{"compound": "Pt2CuAl", "space_group": "Cmmm, no. 65", "method": "r2SCAN+D3(BJ)-ATM", "atomic volume [A^3/atom]": 13.7}
{"compound": "Cu2HgSiSTe3", "space_group": "Cm, no. 8", "method": "DFT-r2SCAN", "atomic volume [A^3/atom]": 25.7}
{"compound": "tricesium hexafluoroaluminate (Cs3AlF6)", "space_group": "I4/m, no. 87", "method": "rMS-RPBEl", "electron effective mass [m0]": 0.46}
{"compound": "Ni3Au4", "space_group": "I4/mmm, no. 139", "system": "+1.2% uniaxial strain parallel to [100]", "method": "PET-OMat-S (machine-learned potential)", "total energy per atom referenced to zero strain [meV/atom]": 0.244, "uniaxial stress σ (positive in tension) [GPa]": 0.402}
{"compound": "MgRuCo2C", "space_group": "P4/mmm", "system": "+3% biaxial strain in the (001) plane, other dimensions held", "method": "PBEsol+DMFT", "calculated Eg [eV]": 0.00}
{"compound": "Sn4Zr4CN", "space_group": "C2/m, no. 12", "method": "DFT-HSE06", "density of electronic states g(E) within roughly 0.2 eV on either side of the Fermi level [states/eV per atom]": 0.621}
{"compound": "K2MgGeS4", "space_group": "I-42m, no. 121", "method": "PBEsol+D3", "atomic volume [A^3/atom]": 22.5}
{"compound": "HfZrVSe6", "space_group": "R3", "method": "PBEsol+DMFT", "largest paramagnetic-state d-shell local moment at long times [Bohr magnetons]": 1.300, "highest instantaneous on-site magnetic moment of the d electrons [Bohr magnetons]": 2.071, "mass enhancement m*/m": 2.110}
{"compound": "Co2Al3", "space_group": "I4/mmm, no. 139", "system": "at a pressure of 3 GPa", "method": "DFT-r2SCAN", "atomic volume [A^3/atom]": 11.9}
{"compound": "AlGaIn6N6Sb2", "space_group": "Cm", "method": "DFT-r2SCAN", "E_f [eV atom⁻¹]": -0.02}
{"compound": "CuAu-type In0.5Ga0.5P", "system": "under biaxial strain of -1.2% in the (001) plane", "method": "DFT-PBEsol", "length of lattice vector a [Å]": 3.941, "c lattice constant [Å]": 5.755, "volumetric mass density [g cm⁻³]": 4.579, "average nearest-neighbor distance [Å]": 2.406, "minimum first-shell distance around Ga [Å]": 2.370, "distance from Ga to its farthest first-shell neighbor [Å]": 2.370}
{"compound": "CrPt", "space_group": "P4/mmm, no. 123", "system": "-2% uniaxial strain parallel to [001]", "method": "DFT-r2SCAN", "atomic volume [A^3/atom]": 14.4}
{"compound": "NbNi5", "space_group": "F-43m, no. 216", "system": "at a pressure of 3 GPa", "method": "SCAN", "density of electronic states g(E) within roughly 0.2 eV on either side of the Fermi level [states/eV per atom]": 0.695}
{"compound": "MgPd4Pt4", "space_group": "I4/mmm, no. 139", "method": "PET-OMat-S (machine-learned potential)", "atomic volume [A^3/atom]": 15.5}
{"compound": "AsSeO", "space_group": "I4/mmm, no. 139", "method": "DFT-r2SCAN", "volumetric mass density [g cm⁻³]": 5.679, "average nearest-neighbor distance [Å]": 2.208, "length of lattice vector a [Å]": 3.665, "c lattice constant [Å]": 14.79, "average of the 4 shortest interatomic distances from the As site [Å]": 2.149}
{"compound": "La3Li3Bi4", "space_group": "I-43d", "method": "DFT-r2SCAN", "direction-averaged hole mass mh (harmonic mean) [m0]": 0.399}
{"compound": "PtNi3SiGe", "space_group": "P-6m2", "system": "on the lattice of CoNi3SiGe", "method": "DFT-HSE06", "calculated Eg [eV]": 0.00}
{"compound": "In8As7Sb", "space_group": "P-4m2", "system": "+3.6% biaxial strain in the (001) plane", "method": "SevenNet-0 (machine-learned potential)", "atomic volume [A^3/atom]": 31.4}
{"compound": "RhNiCu2Al4", "space_group": "Imma", "method": "LDA (VWN)", "density of electronic states g(E) within roughly 0.4 eV on either side of the Fermi level [states/eV per atom]": 0.303}
{"compound": "fcc Fe", "space_group": "Fm-3m", "method": "MS2", "atomic volume [A^3/atom]": 11.9, "experiment": "volume 11.58 Å³/atom (diffraction)"}
{"compound": "SrSnS2", "space_group": "R-3m, no. 166", "method": "DFT-PBEsol", "atomic volume [A^3/atom]": 25.6}
{"compound": "zinc(II) sulfide (ZnS)", "space_group": "P3m1, no. 156", "method": "DFT-PBEsol", "electron effective mass [m0]": 0.17, "experiment": "ZnS (phase not stated): electron mass 0.28 m_e (at Γ)"}
{"compound": "TiV2NbO8", "space_group": "P2/m, no. 10", "system": "at a pressure of 2.5 GPa", "method": "r2SCAN+SOC", "calculated Eg [eV]": 0.00}
{"compound": "CsKNa2Te2", "space_group": "P4mm, no. 99", "method": "DFT-r2SCAN", "atomic volume [A^3/atom]": 38.2}
{"compound": "Hf2Ge", "space_group": "I4/mcm, no. 140", "system": "uniaxial strain ∥ [001]: +1.5%, transverse dimensions constant", "method": "DFT-HSE06", "remark": "doubtful", "density of electronic states g(E) within roughly 0.2 eV on either side of the Fermi level [states/eV per atom]": 0.362}
{"compound": "RhCo3Ni2Ga6", "space_group": "I4/mmm, no. 139", "system": "under biaxial strain of -3% in the (110) plane", "method": "DFT-PBEsol", "net spin moment [Bohr magnetons per atom]": 0.00}
{"compound": "C6H3Cl3", "space_group": "C2/c, no. 15", "system": "under biaxial strain of -1.6% in the (001) plane", "method": "HSE06+D3", "calculated direct band gap [eV]": 4.848, "total energy per atom referenced to zero strain [meV/atom]": 0.168, "average in-plane stress (tensile positive) [GPa]": -0.259}
{"compound": "AgZnCdTlS4", "space_group": "Aem2, no. 39", "method": "PET-OMat-S+D3(BJ) (machine-learned potential)", "atomic volume [A^3/atom]": 23.7}
{"compound": "trimagnesium diarsenide (Mg3As2)", "space_group": "C2/m, no. 12", "method": "DFT-r2SCAN", "atomic volume [A^3/atom]": 21.7, "experiment": "Mg3As2 (Pn-3m): volume 22.70 Å³/atom (diffraction)"}
{"compound": "Zr4TiCrN6", "space_group": "C2/m, no. 12", "method": "MACE-MPA-0 (machine-learned potential)", "atomic volume [A^3/atom]": 11.5}
{"compound": "Cr6CoNi", "space_group": "P-6m2", "method": "DFT-PBEsol", "density of electronic states g(E) within roughly 0.2 eV on either side of the Fermi level [states/eV per atom]": 1.315}
{"compound": "tetraindium tritelluride (In4Te3)", "space_group": "Pnnm, no. 58", "system": "under biaxial strain of -1.5% in the (100) plane", "method": "DFT-PBEsol", "total energy per atom referenced to zero strain [meV/atom]": 3.308, "average in-plane stress (tensile positive) [GPa]": -1.143}